Calculated properties

Q: What does hybrid DFT (HSE06) give for ordered Sc0.5Ga0.5N (P-3m1)?
A: The calculated minimum direct energy gap is 2.077 eV.

Task: estimate the AM05 result for ordered AlP0.25As0.75 (Cm).
Answer: orientationally averaged effective hole mass (harmonic average) 0.248 m_e

Task: estimate the DFT-PBEsol result for MgCd2Mn3Te6 (P4/mmm).
Answer: net spin moment 1.16 Bohr magnetons per atom

Task: estimate the DFT-PBEsol result for LiCuF2 (P4/mmm) (remark: doubtful).
Answer: mean density of states in a window of roughly ±0.2 eV centred on E_F 0.191 states/eV per atom

Q: What does DFT-PBEsol give for BaLa2Zr (P-6m2)?
A: The density ρ is 6.316 g/cc, the avg. NN distance r_NN is 3.389 Å, the lattice constant a is 3.586 Å, the cell length c is 11.96 Å and the average of the 12 shortest interatomic distances from the La site is 3.614 Å.

Task: estimate the DFT-PBEsol result for cubic BaSnO3 (Pm-3m).
Answer: average volume per atom 14.3 Å3/atom
Measurements on BaSnO3 (Pm-3m) find a volume of 13.87 Å³/atom (diffraction).

Q: What does LAK give for Hf3NbFe8 (P3m1) (-0.8% uniaxial strain along [0001])?
A: The net spin moment is 1.29 Bohr magnetons per atom.

Task: estimate the DFT-PBEsol result for Ag2CuSn (C2/m) (pressurized to 0.5 GPa).
Answer: density ρ 9.590 g/cc, avg. NN distance r_NN 2.746 Å and average of the 3 shortest interatomic distances from the Ag site 2.666 Å

Q: What does DFT-PBE give for Co3Ni2Si10 (Immm) (+2.4% shear strain between [001] and [100])?
A: The energy difference ΔE with respect to the unstrained lattice is 0.981 meV atom⁻¹ and the τ is 1.066 GPa.

Q: What does DFT-PBEsol give for mu-Nb6Co7 (R-3m) (+3% biaxial strain in the (0001) plane)?
A: The average volume per atom is 13.7 Å3/atom.

Task: estimate the HSEsol result for InAlN2 (P3m1) (+1.5% uniaxial strain along [0001]).
Answer: calculated electronic band gap 1.43 eV
Experimentally, Al0.5In0.5N (alloy, wurtzite, P63mc) has an optical gap of 2.56 eV (film, sputtered on sapphire, degenerate n-type 10^20-10^21 cm-3, Burstein-Moss shifted).

Q: What does EAM (force field) give for AgCu2Al (R3m) (pressurized to 4.5 GPa)?
A: The average volume per atom is 14.0 Å3/atom.